Computed values

Task: estimate the MACE-MPA-0 (machine-learned potential) result for Al6As2PSb3 (space group No. 157).
Answer: formation energy per atom -0.31 eV/atom

Task: estimate the PBEsol result for Ga3AlN4 (space group No. 156).
Answer: formation energy per atom -0.85 eV/atom

Q: What does PBEsol give for Ta3Zr2NbSn2 (space group Pm)?
A: The formation energy per atom is -0.16 eV/atom.

Task: estimate the MACE-MPA-0+D3(BJ) (machine-learned potential) result for MgZn3O4 (space group No. 6).
Answer: formation energy per atom -1.89 eV/atom

Q: What does WC give for HfTa2C3 (space group P-3m1) (remark: doubtful: it includes the strain energy of another functional's geometry)?
A: The formation energy per atom is -0.88 eV/atom.

Q: What does PET-OMat-S (machine-learned potential) give for Ta2Nb4AsP5 (space group No. 44)?
A: The formation energy per atom is -0.90 eV/atom.

Task: estimate the PBEsol result for Cs7KF8 (space group Fm-3m).
Answer: formation energy per atom -2.67 eV/atom

As measured, Bi2Te2Se (R-3m) has a formation enthalpy of -112 kJ/mol, or -0.232 eV/atom.
Task: estimate the PET-MAD-S 1.6+D3(BJ) (machine-learned potential) result for Bi2Te2Se (space group R-3m).
Answer: formation energy per atom -0.36 eV/atom

Task: estimate the PET-MAD-S 1.6 (machine-learned potential) result for In2BN3 (space group Cmc21).
Answer: formation energy per atom -0.30 eV/atom

Q: What does MACE-MPA-0 (machine-learned potential) give for ScCdInO4 (space group No. 160)?
A: The formation energy per atom is -2.21 eV/atom.

Q: What does SevenNet-l3i5 (machine-learned potential) give for a sheet of NbMoSe4 (space group Pmma) (1 layer) (remark: doubtful: it includes the strain energy of another functional's geometry)?
A: The formation energy per atom is -0.76 eV/atom.

Experiment gives Cu3Sn (Pmmn) a formation enthalpy of -32.8 kJ/mol (orthorhombic Cu3Ti type).
Q: What does PBEsol give for ε-Cu3Sn (space group No. 59)?
A: The formation energy per atom is -0.03 eV/atom.

In experiments on SiP (Cmc21), the formation enthalpy is -15 kcal/mol.
Q: What does PBE+D3(BJ) give for o-silicon monophosphide?
A: The formation energy per atom is -0.14 eV/atom.

Q: What does revPBE give for In4SbAs3 (space group No. 215)?
A: The formation energy per atom is -0.22 eV/atom.

Measurements on PtGe (Pnma) find a formation enthalpy of -0.47 eV per atom (by direct synthesis calorimetry).
Q: What does PBE give for MnP-type platinum monogermanide?
A: The formation energy per atom is -0.46 eV/atom.

Q: What does PET-OMat-S (machine-learned potential) give for Ta3TiGe2Si6 (space group C2)?
A: The formation energy per atom is -0.42 eV/atom.

Q: What does WC give for HfTiV2O8 (space group No. 1) (remark: doubtful)?
A: The formation energy per atom is -2.95 eV/atom.

Task: estimate the PBEsol result for Na4MoWO8 (space group No. 216).
Answer: formation energy per atom -2.15 eV/atom

Task: estimate the PBEsol result for Si3As4 (space group No. 159).
Answer: formation energy per atom 0.11 eV/atom

Task: estimate the r²SCAN result for HfTaTi2O8 (space group No. 12).
Answer: formation energy per atom -3.39 eV/atom

Task: estimate the PBE result for InGaSc2O6 (space group No. 8).
Answer: formation energy per atom -2.53 eV/atom

Q: What does SevenNet-l3i5 (machine-learned potential) give for PtNiSi2 (space group No. 99) (remark: doubtful: it relaxed to a cell whose proportions differ from the given one's by over 8%)?
A: The formation energy per atom is -0.50 eV/atom.

Task: estimate the PBEsol+D3(BJ) result for AlGaO3 (space group No. 161) (remark: doubtful: it includes the strain energy of another functional's geometry).
Answer: formation energy per atom -2.58 eV/atom

Q: What does vdW-DF-C09 give for GeSb2Se2Te2 (space group No. 160) (remark: doubtful: it includes the strain energy of another functional's geometry)?
A: The formation energy per atom is -0.18 eV/atom.

Q: What does r²SCAN give for VZr2NbO8 (space group No. 82)?
A: The formation energy per atom is -3.24 eV/atom.

Task: estimate the PBE result for Al5InGa2P2As6 (space group Pm).
Answer: formation energy per atom -0.45 eV/atom

Task: estimate the MACE-MPA-0 (machine-learned potential) result for LaRu2P2 (space group I4/mmm).
Answer: formation energy per atom -1.06 eV/atom

Task: estimate the PBE+D3(BJ) result for Al2SeS (space group No. 160).
Answer: formation energy per atom -0.78 eV/atom

Task: estimate the PBE result for RbW2O6 (space group Fd-3m).
Answer: formation energy per atom -2.15 eV/atom

Task: estimate the LDA result for ZrCo6Si4Ge2 (space group No. 156).
Answer: formation energy per atom -0.61 eV/atom

Task: estimate the PBEsol result for Na4AgAu3Te2Se2 (space group Fmm2).
Answer: formation energy per atom -0.44 eV/atom

Q: What does PBE give for WIrRu2O8 (space group P2/m)?
A: The formation energy per atom is -1.22 eV/atom.